Calculated properties

crystal & space group & case & method & remark & result & experiment \\
\hline
Fe2Pt5Zn & I4/mmm & no spin & WC & - & calculated energy gap 0.00 eV & - \\
tetragonal La2Mn3ZnGe4 & P-4m2 & - & PBEsol+DMFT & - & calculated energy gap 0.00 eV & - \\
NaAgMnH6 & F-43m & - & PBEsol+DMFT & - & largest lasting magnetic moment of any d shell in the paramagnetic regime 3.165 Bohr magnetons; largest equal-time local magnetic moment of any d shell 3.349 Bohr magnetons & - \\
orthorhombic CsCNS & Pbcm & - & LDA & - & average volume per atom 23.4 Å^3/atom & CsCNS (Pnma): volume = 26.31 Å³/atom (diffraction) \\
orthorhombic TiIrSi & Pnma & - & BLYP & doubtful: it includes the strain energy of another functional's geometry & E_form -0.83 eV per atom & - \\
orthorhombic Au2ZnGeS2Se2 & Fmm2 & - & SevenNet-l3i5 (machine-learned potential) & - & average volume per atom 23.9 Å^3/atom & - \\
GaSeF & C2/m & - & RPA@r2SCAN & - & E_form -1.54 eV per atom & - \\
beta-stannous selenide & - & +2% uniaxial strain along [001] & rev-vdW-DF2 & - & average volume per atom 27.0 Å^3/atom & unstrained SnSe (Fm-3m): volume = 27.27 Å³/atom (diffraction) \\
trigonal VTi2Si2C5 & P3m1 & +3% biaxial strain in the (11-20) plane & r²SCAN & - & total magnetic moment per atom 0.09 μB per atom & - \\
tetragonal HfIrIn5 & P4/mmm & - & HSE & - & average volume per atom 21.7 Å^3/atom & - \\
trigonal MgCePt2P2 & P-3m1 & - & PET-OMat-S (machine-learned potential) & - & E_form -1.04 eV per atom & - \\
cubic Zr3TiO & Pm-3m & - & N12 & - & average volume per atom 17.4 Å^3/atom & - \\
orthorhombic C2N2Te3 & Pnma & - & HSE06+D3(BJ) & - & average volume per atom 24.2 Å^3/atom & - \\
trigonal Co6NiSn2Si2 & P3m1 & on the lattice of Co6NiGe2Si2 & r²SCAN & - & average distance from each atom to its closest neighbor 2.309 angstrom; mean radius of the first coordination shell around the tin site 2.565 angstrom & - \\
HfCuSn & P63/mmc & - & r²SCAN & - & average volume per atom 18.1 Å^3/atom & - \\
Cs4Ca4AsPSb2 & Aem2 & at 3 GPa & PET-OMAD-S (machine-learned potential) & - & average volume per atom 33.9 Å^3/atom & - \\
LiGaCl4 & I-4 & - & HSE & - & calculated minimum direct band gap 6.482 eV & - \\
1T-tungsten(IV) selenide & - & - & r2SCAN-L & doubtful: it includes the strain energy of another functional's geometry & E_form -0.31 eV per atom & WSe2 (P63/mmc): formation enthalpy = -185.3 kJ/mol (298 K) \\
zinc blende SiGe & - & - & GGA-PBEsol & doubtful: two programs disagree under PBEsol & total energy with respect to the P4322-ordered phase 9.264 meV per atom & - \\
monoclinic BaSrZr3O8 & Cm & - & BLYP & - & me* 1.74 m_0 & - \\
tetragonal Hf2ZrSiSe8 & P-42m & - & GGA-PBEsol & - & softest optical mode frequency at q = 0 (negative if unstable) 36.17 cm⁻¹; energy at which optical absorption first reaches 10 per micrometre 0.747 eV; 589 nm reflectivity 40.54 %; refractive index at 589 nm 3.856; extinction coefficient at 589 nm 1.536; refractive index at 193 nm 1.459 & - \\
triclinic Li4H16As3PC4O12 & P1 & - & r2SCAN+rVV10 & doubtful: it includes the strain energy of another functional's geometry & E_form -1.10 eV per atom & - \\
TiB & Pnma & +1.5% uniaxial strain along [100] & GGA-PBEsol & - & near-Fermi-level density of states (DOS, window half-width ≈ 0.2 eV) 0.497 states/eV per atom; strain energy 2.787 meV per atom; uniaxial stress (+ tensile, − compressive) 5.780 GPa & - \\
CrRuFeGa & F-43m & on the lattice of CrRuFeAl & WC & - & near-Fermi-level density of states (DOS, window half-width ≈ 0.2 eV) 0.871 states/eV per atom; ⟨vF⟩ 1.533 10⁵ m/s; spin polarisation near the Fermi level 91.15 %; largest atomic spin magnetic moment 1.264 Bohr magnetons & - \\
monoclinic As2OS2 & C2/m & - & MACE-MPA-0+D3(BJ) (machine-learned potential) & - & E_form -0.53 eV per atom & - \\
tetragonal Sr2MgAg4Ga3 & P-4m2 & - & GGA-PBEsol & - & 589 nm reflectivity 73.90 %; refractive index at 589 nm 1.248; extinction coefficient at 589 nm 3.752; refractive index at 193 nm 0.842; extinction coefficient at 193 nm 1.664 & - \\
orthorhombic YSc2AlN4 & Pmmm & - & GGA-PBEsol & - & E_form -1.73 eV per atom & - \\
rhombohedral Ru2HfVN4 & R3m & on the lattice of Al2HfVN4 & GGA-PBEsol & - & near-Fermi-level density of states (DOS, window half-width ≈ 0.2 eV) 0.406 states/eV per atom & - \\
C6H6N2O2Te & P-1 & - & rVV10 & - & E_form -0.15 eV per atom & - \\
triclinic Au2CuAlTe4 & P1 & - & PET-OMat-S (machine-learned potential) & - & GH 11.24 GPa; Hill Young's modulus EH 31.47 GPa; maximum phonon frequency at Γ (simulation cell) 285.8 cm⁻¹; total energy with respect to the I-42m-ordered phase 4.012 meV per atom; Poisson's ratio (Hill) 0.400; polycrystalline P-wave velocity 3.092 km/s & - \\
tetragonal beryllium monoxide (BeO) & P42/mnm & +2% biaxial strain in the (100) plane & HSE & - & calculated energy gap 8.89 eV & unstrained BeO (wurtzite, P63mc): band gap = 10.6 eV \\
tetragonal Sr4Hf3O10 & I4/mmm & at 5 GPa & TASK & - & mh* (harmonic average over directions) 1.402 m_0 & - \\